RhPb2 (I4/mcm), (100) surface, sites: 1 | RPA, on RPBE's structures | ΔE_O* (RPA): 0.62 eV | RPA adsorption energy of OH: -0.02 eV | RPA adsorption energy of O relative to that of OH: 0.65 eV
W₅Ge₃ (#140) | DFT (r2SCAN) | particle elongation (Gibbs–Wulff construction): 1.02 | flatness of the Wulff polyhedron: 1 | area fraction of the dominant facet family in the Wulff shape: 25 % | weighted surface energy of the Wulff shape: 1.56 J/m2 | energy of formation for a particle 5 nanometres in size: 0.409 eV/atom | particle sphericity from the Wulff construction: 0.96
Ba₂Nb₇O₆N₄(001) surface (#139) | DFT (r2SCAN) | electron work function: 1.26 eV
Bi₁₃Te₁₂Se₄Cl₈ (#166) | rev-vdW-DF2 | ρ_calc: 6.69 g/cc | ΔE vs. competing phases: 23 meV per atom | density of states at the Fermi level: 0.19 per eV per atom
Nd₆Y₆B₅I₄₉ (#5) | hybrid DFT (HSE06) (remark: 4f levels left out) | theoretical Eg (direct): 3.70 eV
RbPtTe (P213) | DFT (r2SCAN) | ΔEf: -0.66 eV/atom
Mo₅Ge₃(101) surface (#140) | DFT (r2SCAN) | electron work function: 4.41 eV
CaNb2O4 (Pnma) | DFT (r2SCAN) | shear modulus of elasticity: 98 GPa | modulus of elasticity: 248 GPa
Te₄S₅(201) surface (#5) | r²SCAN+rVV10 | γ_surf: 0.21 J/m2
Y4ZrSi3 (I4/mcm) | DFT (r2SCAN) | mean atomic volume: 23.5 Å3/atom
ZnVOF₅ (#107) | hybrid DFT (HSE06) | theoretical energy band gap: 4.44 eV
Pd₂PtAl₆ (#140) | DFT (r2SCAN) | bulk modulus K: 129 GPa
copper(II) selenide (CuSe) (#186) | r²SCAN+rVV10 | net magnetization: 0.00 Bohr magnetons per atom
Zn₂SiSe₄ (#82) | r²SCAN+rVV10 | shear modulus of elasticity: 29 GPa | modulus of elasticity: 74 GPa
RbKSn₂ (#142) | r²SCAN+rVV10 | shear modulus of elasticity: 10 GPa | modulus of elasticity: 24 GPa
δ-bismuth triborate | DFT (r2SCAN) | mean atomic volume: 8.8 Å3/atom [measured: BiB3O6 (C2): volume = 11.13 Å³/atom (diffraction)]